Calculated properties

Q: What does HSE06 give for LaY₄ in Cmmm?
A: The bulk elastic modulus is 35 GPa.

Task: estimate the mBJ result for Sn₃SiO₈ in C222 (remark: doubtful).
Answer: hole effective mass mh* harmonically averaged over directions 3.402 m0

Q: What does AM05 give for CsHgN₃O₆ in R3 (remark: doubtful)?
A: The hole effective mass mh* harmonically averaged over directions is 1.282 m0.

Task: estimate the PBEsol result for Pd₈Se₇S in P1 (at 1.5 GPa).
Answer: volume 18.9 A^3/atom

Task: estimate the r²SCAN+D3(BJ) result for RuAu₂O₅ in I4mm.
Answer: crystallographic density Dx 8.300 g/cc, nearest-neighbor distance averaged over all atoms 1.896 Å, a-axis lattice constant 6.012 Å, unit-cell parameter c 6.365 Å and ⟨d⟩ from the Au site to its 4 NNs 2.161 Å

Q: What does PBEsol give for Sc2S3 in Fddd (-1.2% biaxial strain in the (001) plane)?
A: The volume is 20.2 A^3/atom.

Task: estimate the r2SCAN result for InAl5As3Bi3 in P3m1.
Answer: crystallographic density Dx 5.394 g/cc, nearest-neighbor distance averaged over all atoms 2.579 Å, a-axis lattice constant 4.303 Å, unit-cell parameter c 21.15 Å and ⟨d⟩ from the Bi site to its 4 NNs 2.699 Å

Q: What does r2SCAN give for CaLaSe₂ in P4/mmm (biaxially strained by +1.5% in the (001) plane, cell otherwise fixed)?
A: The theoretical electronic band gap is 0.00 eV.

Q: What does MACE-MPA-0 (machine-learned potential) give for CsRbCu₄As₂ in Pmm2?
A: The frequency of the lowest Γ-point optical mode (negative values denote imaginary frequencies) is 41.68 cm^-1.

Task: estimate the HSE06 result for Lu4SiSe3 in I4/mmm (on the lattice of Y4SiSe3).
Answer: density of states N(E) averaged over approximately EF ± 0.2 eV 0.277 states/eV per atom

Task: estimate the PBEsol result for Mn₂Ga₃ in P3̄m1 ((112̄0)-layered antiferromagnetic order).
Answer: theoretical electronic band gap 0.00 eV

Task: estimate the r2SCAN result for HfTiAg₁₀ in I4/mmm (-1% axial strain in the [001] direction).
Answer: average lateral strain 0.444 %

Q: What does HSE06 give for Au3NbSe3Te in R3m?
A: The formation enthalpy is -0.42 eV/atom.

Task: estimate the optB88-vdW result for InFeRh4Al2 in P4/mmm (remark: not the ground state; doubtful: it includes the strain energy of another functional's geometry).
Answer: formation enthalpy -0.58 eV/atom

In experiments on PbSnO3 (Fd-3m), the band gap is 2.8 eV (powder, UV-vis diffuse reflectance).
Task: estimate the HSE06 result for cubic perovskite lead metastannate.
Answer: theoretical smallest direct gap 4.168 eV and median energy of optical transitions 7.725 eV

Task: estimate the MACE-MPA-0 (machine-learned potential) result for Pb₂Sn₂CdS₅ in R3m.
Answer: bulk elastic modulus 51 GPa

Q: What does SevenNet-0 (machine-learned potential) give for CSi₅ in R32 (+0.5% isotropic strain within the (0001) plane)?
A: The volume is 16.5 A^3/atom.

Q: What does SevenNet-0 (machine-learned potential) give for Ir₅Ni₃ in Cmmm?
A: The volume is 13.3 A^3/atom.

Task: estimate the PBEsol result for Hf₃Zr₂In₃ in Immm (keeping the Hf₃Ti₂In₃ lattice).
Answer: density of states N(E) averaged over approximately EF ± 0.2 eV 0.788 states/eV per atom, Voigt–Reuss–Hill shear modulus 53.29 GPa, VRH-averaged elastic modulus E 142.1 GPa, VRH Poisson's ratio 0.334, polycrystalline longitudinal sound velocity 4.383 km s⁻¹ and vt (polycrystal) 2.191 km s⁻¹

Q: What does RPA@r²SCAN give for IrCoSi in P4/nmm?
A: The formation enthalpy is -0.31 eV/atom.

Q: What does MVS give for chalcopyrite magnesium silicon phosphide in I4̄2d?
A: The hole effective mass mh* harmonically averaged over directions is 0.393 m0 and the median energy of optical transitions is 5.380 eV.

Task: estimate the MS-PBEl result for HfMoS₂Te₂ in P3m1 (remark: doubtful: it includes the strain energy of another functional's geometry).
Answer: formation enthalpy -0.66 eV/atom

Q: What does HSE06 give for C14 Laves phase TiCr₂ (at 9 GPa)?
A: The theoretical electronic band gap is 0.00 eV.

Q: What does r²SCAN+rVV10 give for Sr₂CdZnO₂S₂ in P3m1?
A: The CBM effective mass is 0.27 m0.

Measurements on SiO2 (P3221) find a volume of 12.57 Å³/atom (diffraction).
Task: estimate the MACE-MPA-0+D3(BJ) (machine-learned potential) result for fluorite-type silica.
Answer: volume 7.8 A^3/atom

Q: What does r2SCAN give for Cu₂CoHfSe₄ in I4̄2m?
A: The magnetization M is 0.38 μB/atom.

Q: What does PBEsol give for Ir5Ni2Si2Ge2 in P3m1?
A: The density of states N(E) averaged over approximately EF ± 0.4 eV is 0.713 states/eV per atom.

Task: estimate the PBEsol result for PdAl₂ in Fm3̄m (-0.5% isotropic strain within the (110) plane).
Answer: density of states N(E) averaged over approximately EF ± 0.2 eV 0.384 states/eV per atom, mean Fermi velocity ⟨vF⟩ 10.58 10⁵ m/s, energy difference ΔE with respect to the unstrained lattice 0.274 meV atom⁻¹ and avg. in-plane stress (+ = tension) -0.713 GPa

Task: estimate the PBEsol result for Cu₂ScAlSe₄ in I4̄2m (remark: doubtful).
Answer: hole effective mass mh* harmonically averaged over directions 0.843 m0

Task: estimate the r2SCAN result for Mn₃Ge in Pm3̄m (+3% shear, axes [001] and [110]) (remark: doubtful).
Answer: energy difference ΔE with respect to the unstrained lattice 4.324 meV atom⁻¹ and shear component of the stress tensor 3.164 GPa

Task: estimate the PBEsol result for SnPb₅SeTe₅ in Cm.
Answer: theoretical smallest direct gap 0.405 eV

Task: estimate the PBEsol result for Co₆PtNi₂ in P3̄m1.
Answer: density of states N(E) averaged over approximately EF ± 0.2 eV 0.900 states/eV per atom, spin polarization ratio near the Fermi energy -65.24 % and highest spin moment of any atom 1.747 μB